Simulation summary

## LaRuC₂ [Cmcm]
vdW-DF results
remark: doubtful: it includes the strain energy of another functional's geometry
formation enthalpy: -0.3 eV/atom

## TiAu₄ [Pnma]
PBEsol results
electronic density of states near the Fermi level (within about 0.4 eV): 0.436 states/eV per atom
relative energy vs. the I4/m polymorph: 4.50 meV per atom

## AuCu3-type YPd₃
PET-OMAD-S (machine-learned potential) results
polycrystalline longitudinal elastic wave velocity v_l: 4.579 km/s
polycrystalline shear wave velocity: 2.375 km/s
Debye temperature derived from elastic moduli: 309.8 K
expt.: Debye temperature = 312 K (polycrystal, calorimetric, low-temperature specific heat)

## HfSnS₂Te₂ [Imma], (001)-plane biaxial strain: -1.2%
r2SCAN results
first-shell Te bond distance (max.): 2.928 Å
strain component in the direction normal to (001): 1.245 %

## CsRhS₂ [R3̄m]
PBEsol results
m_e*: 0.36 mₑ

## Na2H4BO4Cl [P4/nmm]
GW (G0W0 from r2SCAN) results
calculated minimum direct band gap: 8.005 eV

## AsNS₂F₆ [C2/m], at 2 gigapascals
vdW-DF3-opt1 results
volume: 14 Å3/atom

## ZnO [R3m]
PBEsol results
volume: 12 Å3/atom
expt.: ZnO (P63mc): volume = 11.80 Å³/atom (diffraction)